With PET-OMat-S (machine-learned potential), we obtain for MoN2 (P63/mmc) (at 10 GPa) an average volume per atom of 9.3 Å³/atom.
Calculations on tetragonal K<sub>2</sub>SeI<sub>4</sub> (I4/mmm) with r2SCAN-L yield an average volume per atom of 43.0 Å³/atom.
With HSE06 hybrid DFT, we obtain for monoclinic ordered K<sub>0.5</sub>Na<sub>0.5</sub>CuTe<sub>0.25</sub>Se<sub>0.75</sub> (Cm) an average volume per atom of 23.5 Å³/atom.
With r2SCAN+rVV10, we obtain for B2 GaCo (Pm-3m) an average volume per atom of 11.4 Å³/atom. Experiment gives it a volume of 11.98 Å³/atom (diffraction).
With PET-OMAD-S+D3(BJ) (machine-learned potential), we obtain for trigonal TiBaP<sub>2</sub>S<sub>8</sub> (P-3) an average volume per atom of 19.7 Å³/atom.
With OFR2, we obtain for SrRhSi3 (I4mm) an average volume per atom of 17.9 Å³/atom.
Calculations on trigonal ordered Ga<sub>0.5</sub>Al<sub>0.5</sub>Sb (P3m1) (+1% uniaxial strain parallel to [0001]) with PET-OMAD-S+D3(BJ) (machine-learned potential) yield an average volume per atom of 28.0 Å³/atom.
Calculations on tetragonal Hf<sub>4</sub>ScN<sub>4</sub> (I4/m) with optB88-vdW yield an average volume per atom of 12.9 Å³/atom.